K2PbO3 (P63/mcm): calculated and measured properties

Volume
- calculated, r2SCAN: 16.19 Å³/atom
- measured: 15.87 Å³/atom (diffraction)